Simulation summary

r²SCAN run on CoNi3Si8 (Pm-3m, cubic) finished: ZPE-induced relative change in equilibrium volume = 0.70 % of volume, volume V at room temperature = 12.92 Å3/atom, density at room temperature = 4.93 g cm⁻³, static bulk modulus B0 = 176 GPa, bulk modulus of elasticity at 0 K = 170 GPa, bulk modulus of elasticity at room temperature = 167 GPa
r²SCAN run on MoRu7 (P-6m2) finished: ZPE-induced relative change in equilibrium volume = 0.28 % of volume, volume V at room temperature = 13.82 Å3/atom, density at room temperature = 12.07 g cm⁻³, static bulk modulus B0 = 327 GPa, bulk modulus of elasticity at 0 K = 323 GPa, bulk modulus of elasticity at room temperature = 318 GPa
r²SCAN run on C15 NbCr2 (Fd-3m, cubic) finished: ZPE-induced relative change in equilibrium volume = 0.29 % of volume, volume V at room temperature = 13.85 Å3/atom, density at room temperature = 7.87 g cm⁻³, static bulk modulus B0 = 242 GPa, bulk modulus of elasticity at 0 K = 240 GPa, bulk modulus of elasticity at room temperature = 237 GPa [measured: volume 14.13 Å³/atom (diffraction), density 7.7 g/cm³, bulk modulus 229.4 GPa (experiment quoted from Chu et al. 1995)]
r²SCAN run on bcc Fe (Im-3m, cubic) finished: ZPE-induced relative change in equilibrium volume = 0.58 % of volume, volume V at room temperature = 11.92 Å3/atom, density at room temperature = 7.78 g cm⁻³, static bulk modulus B0 = 176 GPa, bulk modulus of elasticity at 0 K = 172 GPa, bulk modulus of elasticity at room temperature = 168 GPa [measured: volume 11.78 Å³/atom (298 K, diffraction), density 7.87 g/cm³ (α), bulk modulus 166.9 GPa (single crystal, from literature single-crystal elastic constants)]
r2SCAN+rVV10 run on rocksalt LaSb finished: ZPE-induced relative change in equilibrium volume = 0.24 % of volume, volume V at room temperature = 35.15 Å3/atom, density at room temperature = 6.16 g cm⁻³, static bulk modulus B0 = 57 GPa, bulk modulus of elasticity at 0 K = 57 GPa, bulk modulus of elasticity at room temperature = 55 GPa [measured: volume 33.93 Å³/atom (diffraction), bulk modulus 71.5 GPa]
r²SCAN run on LaIr2Si2 (I4/mmm, tetragonal) finished: ZPE-induced relative change in equilibrium volume = 0.33 % of volume, volume V at room temperature = 17.80 Å3/atom, density at room temperature = 10.81 g cm⁻³, static bulk modulus B0 = 148 GPa, bulk modulus of elasticity at 0 K = 145 GPa, bulk modulus of elasticity at room temperature = 141 GPa [measured: volume 17.18 Å³/atom (diffraction)]
r²SCAN run on LaMgPd (P-62m, hexagonal) finished: ZPE-induced relative change in equilibrium volume = 0.39 % of volume, volume V at room temperature = 24.39 Å3/atom, density at room temperature = 6.12 g cm⁻³, static bulk modulus B0 = 62 GPa, bulk modulus of elasticity at 0 K = 61 GPa, bulk modulus of elasticity at room temperature = 59 GPa
r²SCAN run on α-Ti (P63/mmc, hexagonal) finished: ZPE-induced relative change in equilibrium volume = 0.34 % of volume, volume V at room temperature = 17.44 Å3/atom, density at room temperature = 4.56 g cm⁻³, static bulk modulus B0 = 117 GPa, bulk modulus of elasticity at 0 K = 116 GPa, bulk modulus of elasticity at room temperature = 114 GPa [measured: volume 17.66 Å³/atom (diffraction), density 4.5 g/cm³ (α, hexagonal), bulk modulus 105.1 GPa (α (hcp))]